{"formula": "CrNi5", "sg": "P-62m, hexagonal", "xc": "HISS", "calculated energy gap [eV]": 0.00}
{"formula": "ScBiO3", "sg": "Cc, monoclinic", "case": "(100) in-plane biaxial strain of -1.5%", "xc": "r²SCAN", "calculated energy gap [eV]": 3.13}
{"formula": "Sr2OPo", "sg": "P4/nmm, tetragonal", "xc": "DD-RSH-CAM", "calculated energy gap [eV]": 3.09}
{"formula": "BaCdPH", "sg": "P6_3mc, hexagonal", "xc": "HISS", "calculated energy gap [eV]": 1.87}
{"formula": "CsKLi2Te2", "sg": "P4mm, tetragonal", "xc": "HSE06", "calculated energy gap [eV]": 2.92}
{"formula": "Pd4InGaAl4", "sg": "C2/m", "case": "at 3 GPa", "xc": "PBEsol", "calculated energy gap [eV]": 0.00}
{"formula": "Ba2Y2LiAg3", "sg": "I4mm, tetragonal", "case": "[001] axis strained by -1.5%, remaining dimensions unchanged", "xc": "LDA", "calculated energy gap [eV]": 0.00}
{"formula": "Ir2PtNi", "sg": "I-4m2, tetragonal", "case": "(001) in-plane biaxial strain of +0.75%", "xc": "PBEsol", "calculated energy gap [eV]": 0.00}
{"formula": "TiAg", "sg": "P-3m1", "case": "2 + 2 superlattice", "xc": "HSE06", "calculated energy gap [eV]": 0.00}
{"formula": "TaO2At", "sg": "Cmcm", "xc": "HSE06+D3(BJ)", "calculated energy gap [eV]": 0.86}
{"formula": "LaMgAg2In2", "sg": "P-3m1, trigonal", "case": "fixed SrMgAg2In2 cell", "xc": "HSE06", "calculated energy gap [eV]": 0.00}
{"formula": "RbO3Cl", "sg": "P2_1/m, monoclinic", "case": "fixed KO3Cl cell", "xc": "PBE0-1/3", "calculated energy gap [eV]": 9.11}
{"formula": "ErRh2PtB", "sg": "P4/mmm, tetragonal", "xc": "HSE06", "calculated energy gap [eV]": 0.00}
{"formula": "MnO", "sg": "Cmc2_1, orthorhombic", "case": "-3% biaxial strain parallel to (001), zero out-of-plane strain", "xc": "r²SCAN0", "calculated energy gap [eV]": 3.03, "lab value": "unstrained MnO (Fm-3m): band gap = 4.1 eV (powder, O K-edge x-ray emission and absorption)"}
{"formula": "monoclinic AlNbO4", "sg": "C2/m, monoclinic", "xc": "HSEsol", "calculated energy gap [eV]": 5.05}
{"formula": "VPtGa", "sg": "F-43m, cubic", "xc": "TPSSh", "calculated energy gap [eV]": 0.83}
{"formula": "CrMn2Ni", "sg": "Fm-3m, cubic", "xc": "PBEsol", "remark": "doubtful", "calculated energy gap [eV]": 0.00}
{"formula": "Fe2Ni", "sg": "Fd-3m, cubic", "xc": "PBEsol+SOC", "calculated energy gap [eV]": 0.00}
{"formula": "La2ZrInO", "sg": "P4/mmm, tetragonal", "xc": "HSEsol+SOC", "calculated energy gap [eV]": 0.00}
{"formula": "KOsF6", "sg": "R-3", "xc": "AM05", "calculated energy gap [eV]": 1.10}
{"formula": "Ag2Hg2P2Se7S", "sg": "P1", "xc": "HSE06", "calculated energy gap [eV]": 1.85}
{"formula": "SrPdH6", "sg": "R-3m, rhombohedral", "case": "fixed SrNiH6 cell", "xc": "r²SCAN", "calculated energy gap [eV]": 1.96}
{"formula": "InGaAsP", "sg": "R3m", "xc": "HSE06", "calculated energy gap [eV]": 0.33}
{"formula": "Sc2AlN3", "sg": "C2/c", "xc": "DD-r²SCANH", "calculated energy gap [eV]": 1.76}